r2SCAN+rVV10 gives ordered Na₂.₅Li₀.₅Sb [P4/nmm, No. 129] a rigidity modulus of 16 GPa and an E of 39 GPa.
r2SCAN predicts that Au₂BrRb₃ [Cmmm, No. 65] has a magnetization M of 0.0 μB per atom.
r2SCAN predicts that RbLi3SiO4 [P-1] has a mean atomic volume of 12 Å³/atom.
r2SCAN gives WNi6Al [P4/mmm] a theoretical density of 10.35 g cm⁻³, an energy relative to competing phases of 17 meV per atom, an atomization energy per atom of 5.16 eV/atom and a D(EF) of 0.78 per eV per atom.
HSE06 predicts that Be₂O₄Si [I4̄2d, No. 122] has a calculated bandgap of 8.1 eV. In the lab, Be2O4Si (R-3) shows a band gap of 8.5 eV (single crystal, 300 K, estimate from VUV reflection and luminescence excitation spectra).
r2SCAN+U gives CrO₄Si [I4₁md, No. 109] an E_form of -2.5 eV/atom.
HSEsol gives Cl₄HgLiRb [I4̄, No. 82] a mean atomic volume of 30 Å³/atom.
r2SCAN predicts that CuMn₂O₄ [I4₁/amd, No. 141] has a mean atomic volume of 10 Å³/atom. Experiment gives CuMn2O4 (Fd-3m) a volume of 10.25 Å³/atom (diffraction).